Simulation summary

Compound, Space group, Functional, Atomic volume [A^3/atom], measured
Ba2Zn2O2TeSe, P3m1, DFT (r2SCAN), 24, -
FeSn(BO3)2, P-1, r2SCAN+U, 10, -
Al2Si4O10(O2), "P-1, no. 2", r2SCAN+rVV10, 12, -
NdMnO3, "Pnma, no. 62", r2SCAN+U, 12, "volume = 11.67 Å³/atom (323 K, diffraction)"
PdPtS2, "Pmmm, no. 47", DFT (r2SCAN), 19, -
Ba3MnNb2O9, "P-3m1, no. 164", r2SCAN+U, 14, volume = 13.93 Å³/atom (diffraction)
I2O5, P21/c, DFT (r2SCAN), 16, -
UAs, "R-3m, no. 166", DFT (r2SCAN), 26, UAs (Fm-3m): volume = 23.96 Å³/atom (diffraction)
hexagonal LaBr3, "P6_3/m, no. 176", r2SCAN+rVV10, 31, volume = 30.98 Å³/atom (diffraction)
orthorhombic CaCl2, Pnnm, r2SCAN+rVV10, 27, volume = 28.09 Å³/atom (diffraction)
NbV3O10, P-4m2, r2SCAN+rVV10, 13, -
Sc2SiS, R-3m, DFT (r2SCAN), 19, -